Q: What does DFT-HSE06 give for Ag2PS3 in P-1?
A: The calculated band gap is 2.86 eV.

Task: estimate the DFT-HSE06 result for BaZrN₂ in R3̄m, No. 166.
Answer: calculated band gap 0.43 eV
In the lab, BaZrN2 (P4/nmm) shows a band gap of 1.97 eV (polycrystal, optical absorption edge).

Task: estimate the DFT-HSE06 result for K₃MnH₅ in I4/mcm, No. 140.
Answer: calculated band gap 4.13 eV

Task: estimate the DD-RSH-CAM with spin-orbit coupling result for CaB₂Se₄ in Cccm, No. 66.
Answer: calculated band gap 2.59 eV

Q: What does DFT-r2SCAN give for La2CoMnO6 in Pmma?
A: The calculated band gap is 0.00 eV.

Q: What does DFT-PBEsol give for Zr₈H₉ in R32, No. 155?
A: The calculated band gap is 0.00 eV.

Q: What does DFT-HSE06 give for Sr₂YNbO₆ in Fm3̄m, No. 225?
A: The calculated band gap is 4.53 eV.
Measurements on Sr2YNbO6 (P21/c) find a band gap of 3.9 eV (powder, diffuse reflectance).

Task: estimate the DFT-PBE result for La₅Cu₂O₁₀ in I4/mmm, No. 139.
Answer: calculated band gap 0.00 eV